First-principles data

r²SCAN gives Ni₅Fe₂Zr₂ in C2/m, #12 a volume per atom of 13.1 Å3/atom. r²SCAN+rVV10 gives HgGa4As4Se in R3m a calculated electronic band gap of 0.56 eV. r²SCAN gives Ti₃MgN₄ in Cmmm, #65 a r2SCAN Fermi-surface spread of the superconducting gap Δk, including any spin-orbit correction of 62 %, a London magnetic penetration depth of the defect-free crystal (r2SCAN plus any SOC correction) of 49 nm, a r2SCAN superconducting coherence length in the clean limit, including any spin-orbit correction of 85 nm, a product λ⟨ω²⟩ of EPC constant and mean square phonon frequency in r2SCAN, with any SOC correction of 1100 meV², an α²F-weighted log-average phonon energy from r2SCAN, including any correction for SOC of 32.6 meV and a Jd (clean limit) of 50 MA/cm². r²SCAN gives ZrW3N4 in Pm-3m a net magnetic moment μ of 0.00 μ_B/atom. r²SCAN+rVV10 predicts that Bi₄AuRh in C2/m, #12 has a calculated electronic band gap of 0.00 eV. r²SCAN predicts that Al₂ScB₆ in Pbam, #55 has a G-modulus of 140 GPa and an E-modulus of 339 GPa. r²SCAN+U predicts that Zn₂Ge₃O₈ in P6₃mc, #186 has a volume per atom of 10.3 Å3/atom. In the lab, Zn2Ge3O8 (P4332) shows a volume of 10.65 Å³/atom (diffraction). r²SCAN gives GaRhY in Pnma, #62 a volume per atom of 18.9 Å3/atom. r²SCANh, of the electrons alone, at long wavelengths gives monoclinic dirubidium molybdate a linear birefringence of 0.015 and a refractive index of 1.599. r²SCAN predicts that MnVO4 in Imma has a κ-weighted median phonon MFP (r2SCAN, BTE, 300 K) of 31.0 nm and a four-phonon contribution to the total scattering rate of heat-carrying phonons at 300 K (BTE, r2SCAN) of 7.4 %. G0W0@r²SCAN predicts that InNb₂B in P6₃/mmc, #194 has a τe at 2 eV (G₀W₀) of 8.6 fs, an electron inelastic mean free path λ at 2 eV in the G0W0 approximation of 3.6 nm, an electron inelastic mean free path λ at 5 eV in the G0W0 approximation of 1.0 nm, a G0W0 hole lifetime at 2 eV of 8.6 fs and a hot-hole inelastic mean free path λh at 2 eV from one-shot GW of 2.4 nm. r²SCAN+rVV10 gives Sc₂NH in P3m1, #156 a volume per atom of 12.1 Å3/atom. G0W0@r²SCAN gives tetragonal molybdenum monoboride a τe at 2 eV (G₀W₀) of 6.2 fs, an electron inelastic mean free path λ at 2 eV in the G0W0 approximation of 2.1 nm, an electron inelastic mean free path λ at 5 eV in the G0W0 approximation of 0.9 nm, a G0W0 hole lifetime at 2 eV of 10.9 fs and a hot-hole inelastic mean free path λh at 2 eV from one-shot GW of 5.2 nm. r²SCAN+U gives ZnMnFe4O8 in F-43m a volume per atom of 10.9 Å3/atom. Boltzmann equation in r²SCAN gives CsS₃ in P-1, #2 a mean phonon Γ/ω (r2SCAN, 300 K) of 8.5 %. r²SCAN+rVV10 predicts that Zn2SnGeP4 in I-4 has a κL along a at 300 K (BTE, r2SCAN) of 34.67 W m⁻¹ K⁻¹, a lattice thermal conductivity along the b axis at 300 K (BTE, r2SCAN) of 34.67 W m⁻¹ K⁻¹, a κL along c at 300 K (r2SCAN-BTE) of 33.72 W m⁻¹ K⁻¹, a κ-weighted median phonon MFP (r2SCAN, BTE, 300 K) of 448.8 nm, a Tr(κL)/3 of the isotopically pure material at 300 K (BTE, r2SCAN functional) of 38.02 W m⁻¹ K⁻¹ and a four-phonon contribution to the total scattering rate of heat-carrying phonons at 300 K (BTE, r2SCAN) of 10.0 %. r²SCAN+D4 predicts that V₄Li₂O₁₁ in C2, #5 has a volume per atom of 11.3 Å3/atom. r²SCAN predicts that RuLuH₃ in Cmcm, #63 has a volume per atom of 9.5 Å3/atom. r²SCAN gives Ir₂EuSi₂ in I4/mmm, #139 a bulk elastic modulus of 144 GPa. r²SCAN gives the (001) surface of Zn₃Ho₂Ca in P4/mmm, #123 a WF of 2.29 eV. r²SCAN gives the (131) surface of Ac₃TlO₆ in Cmc2₁, #36 a surface energy per unit area of 0.90 J/m2. r²SCAN predicts that Ca₂C in P4/mmm, #123 has a ρ_calc of 1.80 g/cm3, a formation energy with respect to competing phases of 87 meV/atom, a cohesive energy of 4.00 eV per atom and a DOS at the Fermi level of 0.85 per eV per atom. r²SCAN gives the (0001) surface of BaGeSi3O9 in P-6c2 (remark: perhaps lowered by a distortion) a surface energy per unit area of 1.67 J/m2. r²SCAN+rVV10 gives Au₂La₃N in Cmcm, #63 a width of the hyperbolic energy window of 0.00 eV, a metric chroma (C*) of 25, a lightness L* of 72, a color coordinate a* of 1, a b* of 25 and a smallest eigenvalue of the plasma frequency tensor of 1.49 eV.